{"formula": "IrCoPtAl", "sg": "P4mm", "case": "(110) surface, 3.9 Å film", "xc": "PBEsol", "vacuum work function [eV]": 5.06}
{"formula": "WTiSi2C4", "sg": "P3m1", "xc": "r²SCAN", "lattice parameter along the a axis [Å]": 3.158, "c-axis length [Å]": 10.81}
{"formula": "(100) Cd2ZnSeTe2 surface", "sg": "I-4m2, tetragonal", "case": "film thickness 4.4 Å", "xc": "HSE06", "ionisation energy [eV]": 5.87}
{"formula": "Hf2PdCu", "sg": "P4/mmm, tetragonal", "xc": "r²SCAN", "calculated bandgap [eV]": 0.00}
{"formula": "(010) Ga3Al2NP4 surface", "sg": "Cm, monoclinic", "case": "film thickness 5.6 Å", "xc": "r²SCAN", "E_surf [J/m2]": 0.98}
{"formula": "(100) In5N2PAs2 surface", "sg": "Imm2, orthorhombic", "case": "film thickness 5.9 Å", "xc": "PBEsol", "E_surf [J/m2]": 0.69}
{"formula": "(100) Ni2SnSb surface", "sg": "Pmmn, orthorhombic", "case": "film thickness 11.9 Å", "xc": "HISS+SOC", "remark": "doubtful: it includes the strain energy of another functional's geometry", "E_surf [J/m2]": 1.35}
{"formula": "BiGaTeO6", "sg": "P312", "case": "(11-20) surface, 5.2 Å film", "xc": "HSEsol+SOC", "CBM depth below vacuum [eV]": 4.52}
{"formula": "Ba2InGa3", "sg": "Fmmm", "case": "neutral In-on-Ga antisite (site 1 of 2), 24-atom cell", "xc": "r²SCAN", "average nearest-neighbor outward relaxation at the defect site [Å]": 0.116, "largest atomic shift in the host crystal [Å]": 0.121}
{"formula": "rock-salt GaN", "sg": "Fm-3m", "case": "(110) surface, 7.5 Å film", "xc": "optB88-vdW", "remark": "doubtful: it includes the strain energy of another functional's geometry", "E_surf [J/m2]": 1.90}
{"formula": "SrNi4O8", "sg": "R-3m, rhombohedral", "case": "Sb_{Ni} (site 1 of 2), 1 in every 8 substituted", "xc": "HSE03", "net spin magnetic moment per cell [μ_B]": 5, "largest on-site spin moment [μ_B]": 1.728}
{"formula": "C11b MoGe2", "case": "Au_{Mo}, 1 in every 16 substituted", "xc": "PBEsol", "ΔE_sub [eV]": 2.39}
{"formula": "VCo5Zn2", "sg": "I4/mmm, tetragonal", "case": "neutral Va_{Zn}, 32-atom host supercell", "xc": "PBEsol", "average nearest-neighbor outward relaxation at the defect site [Å]": -0.042, "largest atomic shift in the host crystal [Å]": 0.107}
{"formula": "Zn2SiO5", "sg": "Cm, monoclinic", "case": "Al_{Zn}, 1 in every 8 substituted", "xc": "DD-RSH-CAM", "calculated maximum bandgap in the neighbourhood of the Fermi energy [eV]": 6.524, "calculated energy separation between the highest filled and lowest empty states [eV]": 6.524, "net spin magnetic moment per cell [μ_B]": 1, "largest on-site spin moment [μ_B]": 0.576}
{"formula": "(100) LaNb2Al4 surface", "sg": "I4/mmm, tetragonal", "case": "film thickness 3.5 Å", "xc": "r²SCAN+SOC", "vacuum work function [eV]": 4.38}
{"formula": "CoSb2O3Br2", "case": "Pb substituting for Sb in a sheet, 25% Pb", "xc": "r²SCAN", "remark": "not the ground state; doubtful", "vacuum work function [eV]": 5.82}
{"formula": "(100) NbVN2 surface", "sg": "Imm2, orthorhombic", "case": "film thickness 8.5 Å", "xc": "MACE-MPA-0 (machine-learned potential)", "E_surf [J/m2]": 1.85}
{"formula": "(010) Ti2IrSi2 surface", "sg": "C2/m, monoclinic", "case": "film thickness 3.9 Å", "xc": "r²SCAN+SOC", "vacuum work function [eV]": 4.53}
{"formula": "CeGaO3", "sg": "R-3c", "xc": "PBEsol", "formation energy per atom [eV/atom]": -2.65}
{"formula": "HfZrSnS6", "case": "ultrathin sheet", "xc": "vdW-DF3-opt2", "ionisation energy [eV]": 6.84}
{"formula": "Sb2SeTe2", "sg": "P2/m", "case": "sheet, 1 layer", "xc": "rVV10", "cleavage energy [J/m2]": 0.43}
{"formula": "BeZn4Te5", "sg": "Cm, monoclinic", "xc": "revTPSS", "calculated bandgap [eV]": 1.76}
{"formula": "Mo3Al8", "sg": "C2/m, monoclinic", "case": "Sb_{Mo} (11-fold site), 1 in every 9 substituted", "xc": "r²SCAN", "N(E) within ~0.4 eV of EF [states/eV per atom]": 0.277}
{"formula": "Rh2CoSn", "sg": "I4/mmm", "xc": "MS1", "total magnetic moment per atom [μB per atom]": 0.54, "measured": "saturation moment per atom 0.61 μB"}